Computed values

Compound	Symmetry	System	Theory	Remark	Cell volume per atom [A^3/atom]	lab value
NbTiSi₂	R-3m, #166	-	PET-MAD-S 1.6 (machine-learned potential)	-	16.4	-
cubic VSrO₃	Pm-3m, #221	at 12 GPa	r2SCAN	doubtful	10.8	VSrO3 (Pm-3m) at ambient pressure: volume 11.32 Å³/atom (diffraction)
ordered Ga₀.₅Al₀.₅N	P3m1, #156	-	revPBE+D3(BJ)	-	10.9	-
NiPtFe	P3m1, #156	-2% biaxial strain in the (0001) plane	PET-OMat-S (machine-learned potential)	-	12.7	-